First-principles data

MS2 gives BaCuSn [P-6m2] a N(E) within ~0.2 eV of E$_F$ of 0.759 states/eV per atom and an average electron speed at the Fermi level of 4.058 10⁵ m/s.
HISS+SOC predicts that Ta$_6$Te$_3$S [No. 38] (remark: doubtful) has a N(E) within ~0.2 eV of E$_F$ of 0.421 states/eV per atom.
vdW-DF3-opt1 gives Au4AgIn [C2/m] (+1.6% uniaxial strain along [001], other dimensions held) a N(E) within ~0.2 eV of E$_F$ of 0.325 states/eV per atom.
MS0 gives Ti$_2$ZnN MAX phase (uniaxially strained by +1.2% along [1-100]) a N(E) within ~0.2 eV of E$_F$ of 0.452 states/eV per atom.
r²SCAN gives CoAl$_2$ [No. 139] (keeping the RuAl$_2$ lattice) a N(E) within ~0.2 eV of E$_F$ of 0.599 states/eV per atom and an average electron speed at the Fermi level of 2.674 10⁵ m/s.
MS-B86bl gives AgTeF$_6$ [No. 225] a N(E) within ~0.2 eV of E$_F$ of 0.183 states/eV per atom.
r²SCAN predicts that NbAgCo3Ni [R3m] (+0.75% biaxial strain in the (0001) plane) has a N(E) within ~0.2 eV of E$_F$ of 0.836 states/eV per atom, a spin polarization P close to the Fermi level of -34.09 %, a largest single-site spin moment (m$_{max}$) of 1.672 μB, a strain energy of 1.851 meV/atom and an average of the two in-plane principal stresses (tension taken as positive) of 2.965 GPa.
HSE06 predicts that Y$_2$PdAl$_6$ [No. 164] has a N(E) within ~0.2 eV of E$_F$ of 0.370 states/eV per atom.
PBEsol gives AuAg$_2$Zn [No. 123] (keeping the AuCu$_2$Zn lattice) a N(E) within ~0.2 eV of E$_F$ of 0.269 states/eV per atom and an average electron speed at the Fermi level of 10.81 10⁵ m/s.
optB88-vdW predicts that B$_2$Al$_2$N$_3$As [No. 25] has a N(E) within ~0.2 eV of E$_F$ of 0.168 states/eV per atom.
r2SCAN+rVV10 gives VAuAl [No. 194] (remark: not the ground state) a N(E) within ~0.2 eV of E$_F$ of 0.455 states/eV per atom, a spin polarization P close to the Fermi level of 32.96 % and a largest single-site spin moment (m$_{max}$) of 2.291 μB.
When NiSi2 (Fm-3m) is measured, the plasma energy is 4.6 eV (Drude fit to optical constants). r²SCAN predicts that NiSi2 [Fm-3m] has a N(E) within ~0.2 eV of E$_F$ of 0.274 states/eV per atom, an average electron speed at the Fermi level of 6.650 10⁵ m/s, an intraband plasma frequency ω$_p$ (isotropic average) of 5.349 eV and a direction-averaged resistivity scaling figure of merit (ρ$_{0λ}$) of 13.87 10⁻¹⁶ Ω m².
LDA+SOC predicts that BaPdAgGa [No. 160] has a N(E) within ~0.2 eV of E$_F$ of 0.581 states/eV per atom and an average electron speed at the Fermi level of 5.229 10⁵ m/s.
LDA (VWN) gives hcp Fe (+2.25% shear deformation between [0001] and [1-100]) a N(E) within ~0.2 eV of E$_F$ of 1.199 states/eV per atom and an average electron speed at the Fermi level of 3.748 10⁵ m/s.
vdW-DF gives CaPdAuZn [No. 160] a N(E) within ~0.2 eV of E$_F$ of 0.355 states/eV per atom and an average electron speed at the Fermi level of 8.052 10⁵ m/s.
LDA gives Ga4AlN2As3 [R3m] a N(E) within ~0.2 eV of E$_F$ of 0.096 states/eV per atom.
r2SCAN+rVV10 predicts that NiCu$_7$ [No. 225] has a N(E) within ~0.2 eV of E$_F$ of 0.317 states/eV per atom.
HSEsol predicts that TiNb$_2$Ga [No. 131] (keeping the TiNb$_2$Sn lattice) has a N(E) within ~0.2 eV of E$_F$ of 0.961 states/eV per atom.
r²SCAN gives Zn2C [P63/mmc] a N(E) within ~0.2 eV of E$_F$ of 0.337 states/eV per atom.
r²SCAN predicts that PbGe$_3$Si [No. 44] (uniaxially strained by -3% along [010]) has a N(E) within ~0.2 eV of E$_F$ of 0.082 states/eV per atom, a strain energy of 6.938 meV/atom and a σ (uniaxial, tension positive) of -2.881 GPa.
PBEsol predicts that Ti$_6$HfAl [No. 187] (biaxially strained by +0.5% in the (0001) plane) has a N(E) within ~0.2 eV of E$_F$ of 0.910 states/eV per atom, a strain energy of 0.633 meV/atom and an average of the two in-plane principal stresses (tension taken as positive) of 1.048 GPa.
r2SCAN-L predicts that Ba2TaSnO6 [P4/mmm] (at 8 GPa) has a N(E) within ~0.2 eV of E$_F$ of 0.248 states/eV per atom.
PBEsol+SOC predicts that Mo$_3$Rh$_2$Co [No. 187] (2 GPa) has a N(E) within ~0.2 eV of E$_F$ of 0.973 states/eV per atom, a largest single-site spin moment (m$_{max}$) of 0.505 μB and a largest single-atom μ$_{orb}$ (magnitude) of 0.040 μB.
LDA predicts that Ta$_3$Mo [No. 71] has a N(E) within ~0.2 eV of E$_F$ of 0.933 states/eV per atom and an average electron speed at the Fermi level of 4.923 10⁵ m/s.
HSE12s gives WC-type MoP a N(E) within ~0.2 eV of E$_F$ of 0.307 states/eV per atom and an average electron speed at the Fermi level of 7.673 10⁵ m/s.
mBEEF predicts that MgLuPt$_2$Al$_2$ [No. 164] has a N(E) within ~0.2 eV of E$_F$ of 0.412 states/eV per atom.
HISS gives AgCoPd2As2 [P-4m2] a N(E) within ~0.2 eV of E$_F$ of 0.377 states/eV per atom, a spin polarization P close to the Fermi level of -9.20 % and a largest single-site spin moment (m$_{max}$) of 2.538 μB.
HSE06 gives NbCdGa$_2$ [No. 123] (keeping the HfCdGa$_2$ lattice) a N(E) within ~0.2 eV of E$_F$ of 0.463 states/eV per atom and an average electron speed at the Fermi level of 5.477 10⁵ m/s.
PBEsol gives Hf$_2$AlC [No. 166] a N(E) within ~0.2 eV of E$_F$ of 0.277 states/eV per atom, an average electron speed at the Fermi level of 5.701 10⁵ m/s, a Voigt–Reuss–Hill shear modulus of 98.22 GPa, a polycrystalline Young's modulus (Hill) of 238.6 GPa, a c$_{11}$ of 302.4 GPa and a c$_{12}$ of 54.90 GPa.
PBEsol gives Li$_3$BiSe$_4$ [No. 65] a N(E) within ~0.2 eV of E$_F$ of 0.239 states/eV per atom, a Voigt–Reuss–Hill shear modulus of 21.17 GPa, a polycrystalline Young's modulus (Hill) of 55.34 GPa, a Poisson's ratio (Voigt–Reuss–Hill average) of 0.307, a longitudinal acoustic velocity (polycrystalline average) of 3.697 km s⁻¹ and a v$_t$ (polycrystal) of 1.951 km s⁻¹.
r2SCAN+SOC predicts that Ta$_2$PtCu$_3$ [No. 166] (keeping the Ta$_2$PtAl$_3$ lattice) has a N(E) within ~0.2 eV of E$_F$ of 0.916 states/eV per atom.
AM05+U+SOC gives Sc2AuZnSi2 [P-6m2] (on the lattice of La2AuZnSi2) a N(E) within ~0.2 eV of E$_F$ of 0.720 states/eV per atom.